Simulation summary

Calculations on GdScS$_{3}$ in Pnma with r2SCAN+rVV10 (remark: in its own antiferromagnetic order) yield a net magnetic moment μ of 0.00 μB/atom.
With PBE+U, we obtain for rock-salt CrN in Fm-3m (remark: in its own antiferromagnetic order) a net magnetic moment μ of 0.00 μB/atom.
With LAK, we obtain for α-chromia (remark: in its own antiferromagnetic order) a net magnetic moment μ of 0.00 μB/atom.
Calculations on copper cobalt tin sulfide (Cu$_{2}$CoSnS$_{4}$) in I$\bar{4}$2m with PBE (remark: in its own antiferromagnetic order) yield a net magnetic moment μ of 0.00 μB/atom.
With rVV10, we obtain for LiEuPSe4 in Ama2 (remark: in its own antiferromagnetic order) a net magnetic moment μ of 0.00 μB/atom.
Calculations on B20 cobalt monosilicide in P2$_{1}$3 with AM05 yield a net magnetic moment μ of 0.00 μB/atom.
With B3LYP, we obtain for UN in Fm-3m a net magnetic moment μ of 0.03 μB/atom.
Calculations on inverse spinel copper ferrite in Imma with B3LYP yield a net magnetic moment μ of 0.14 μB/atom. In the lab, CuFe2O4 (spinel, Fd-3m) shows a saturation moment per atom of 0.186 μB (from saturation magnetisation).
With LAK, we obtain for hexagonal Laves phase YOs$_{2}$ a net magnetic moment μ of 0.24 μB/atom.
Calculations on cubic niobium-tin with vdW-DF-cx yield a net magnetic moment μ of 0.00 μB/atom.
With r2SCAN+U+rVV10, we obtain for monoclinic chromium(III) chloride a net magnetic moment μ of 0.75 μB/atom. When CrCl3 (rhombohedral low-temperature phase, R-3) is measured, the saturation moment per atom is 0.75 μB (in a saturating field, 2 K, magnetization).
With BLYP, we obtain for nickel carbonate (NiCO$_{3}$) in R$\bar{3}$c (remark: in its own antiferromagnetic order) a net magnetic moment μ of 0.00 μB/atom.
Calculations on alpha-manganese sulfate with HSEsol (remark: in its own antiferromagnetic order) yield a net magnetic moment μ of 0.00 μB/atom.
Calculations on barium manganese fluoride (BaMnF$_{4}$) in Cmc2$_{1}$ with vdW-DF2 (remark: in its own antiferromagnetic order) yield a net magnetic moment μ of 0.00 μB/atom.
With vdW-DF-cx, we obtain for KV$_{4}$O$_{10}$ in Cmcm a net magnetic moment μ of 0.00 μB/atom.
Calculations on cubic perovskite europium titanate with r2SCANh (remark: in its own antiferromagnetic order) yield a net magnetic moment μ of 0.00 μB/atom. Experimentally, EuTiO3 (perovskite, slightly tetragonal at low temperature, I4/mcm) has a saturation moment per atom of 1.346 μB (powder, SQUID magnetometry).